First-principles data

BiIn₂LiS₂ (I4̄m2) by LDA => N(E) within ~0.2 eV of EF 0.162 states/eV per atom
Hg₂Ag₂P₂Se₇S (P1) by PET-OMAD-S+D3(BJ) (machine-learned potential) => speed of sound (shear waves, polycrystal) 1.694 km/s, Debye temperature ΘD from the average sound velocity 200.6 K
Sn₂Ru₂LaCa (P4mm) by PBEsol => bulk resistivity × MFP, basal plane 22.21 10⁻¹⁶ Ω m², ρ0λ along c 30.79 10⁻¹⁶ Ω m², Poisson's ratio (Voigt–Reuss–Hill average) 0.300, longitudinal acoustic velocity (polycrystalline average) 3.987 km/s, speed of sound (shear waves, polycrystal) 2.132 km/s, Debye temperature ΘD from the average sound velocity 246.6 K
Zn₃NCl₂I (Pm) by HSE06 => calculated bandgap 2.52 eV
chalcopyrite silver aluminum ditelluride by PBEsol => atomic volume 29.9 A^3/atom; vs observed: volume = 29.31 Å³/atom (diffraction)
barium yttrium oxide (Fd3̄m), +2.25% (110) biaxial strain by HSE06 => calculated bandgap 4.73 eV
Ca₂H₃Br (P3̄m1) by PBEsol (remark: doubtful: it relaxed to a cell whose proportions differ from the given one's by over 8%) => one-third of the trace of the high-frequency dielectric tensor 5.178, n_avg (long-wavelength limit, mean over directions) 2.276, optical birefringence (extraordinary minus ordinary) -0.186
Al₄Ru₃Fe (P4/mmm) by SevenNet-0 (machine-learned potential) => atomic volume 13.3 A^3/atom
xenotime-type lutetium(III) phosphate by sX-LDA => calculated bandgap 7.75 eV; vs observed: optical gap = 8.6 eV (host exciton creation energy)
IrRbS₂ (R3m) by r2SCAN => formation energy per atom -0.85 eV atom⁻¹
IrCrTa₂ (P4/mmm), -3.6% (001) biaxial strain by PET-OMAD-S (machine-learned potential) => atomic volume 14.8 A^3/atom
MgZnSe2 (R-3m) by SevenNet-l3i5 (machine-learned potential) => lowest optical-branch frequency at the BZ center (negative for an imaginary mode) 41.62 cm⁻¹
AlLiSiO₄ (I4̄) by vdW-DF-cx (remark: doubtful) => hole effective mass mh* harmonically averaged over directions 5.372 m_0
AlGa₂N₂As (Imm2) by PBEsol => N(E) within ~0.2 eV of EF 0.069 states/eV per atom, Hill shear modulus 70.16 GPa, E_VRH 177.9 GPa, Poisson's ratio (Voigt–Reuss–Hill average) 0.268, Vickers hardness HV from an empirical formula 10.60 GPa, longitudinal acoustic velocity (polycrystalline average) 6.498 km/s
InAgAuPd (I4̄m2), -3.6% (100) biaxial strain by HSE06 => lowest optical-branch frequency at the BZ center (negative for an imaginary mode) 99.97 cm⁻¹
Pd5Ge7 (I4mm) by vdW-DF (remark: doubtful: it includes the strain energy of another functional's geometry) => formation energy per atom -0.06 eV atom⁻¹